First-principles data

1. orthorhombic barium diiodide [#62], ε_biax = +4.5% in the (001) plane: MACE-MPA-0 (machine-learned potential) volume 46.7 Å³ per atom; vs experiment: unstrained BaI2 (Pnma): volume 42.18 Å³/atom (diffraction)
2. BiSb [Fm-3m]: PBE+D3 volume 31.9 Å³ per atom
3. rhombohedral PbSi9 [#160]: GFN1-xTB (tight binding) volume 23.7 Å³ per atom
4. monoclinic V2NiO3F3 [#7]: PBE+U volume 11.3 Å³ per atom
5. monoclinic HfTa2NbC4 [#8]: PBEsol volume 11.2 Å³ per atom
6. tetragonal LuInAl2As4 [#123]: r²SCAN volume 21.0 Å³ per atom
7. rutile ruthenium oxide, uniaxially strained by +1% along [001]: PBEsol volume 10.3 Å³ per atom; vs experiment: unstrained RuO2 (P42/mnm): volume 10.45 Å³/atom (diffraction)
8. hexagonal close-packed elemental magnesium, ε_biax = +1.5% in the (10-10) plane: PBE volume 23.2 Å³ per atom; vs experiment: unstrained Mg (P63/mmc): volume 23.79 Å³/atom (diffraction)
9. tetragonal MgLiBi [#129]: PBEsol volume 22.7 Å³ per atom
10. AlGaAs2 [Pmn21]: GFN1-xTB (tight binding) volume 22.8 Å³ per atom
11. orthorhombic Fe3NiO4 [#47], ε_biax = +2% in the (001) plane: PET-OMat-S (machine-learned potential) volume 10.5 Å³ per atom
12. rhombohedral Zn6Bi3As [#166]: PET-MAD-S 1.6 (machine-learned potential) volume 25.3 Å³ per atom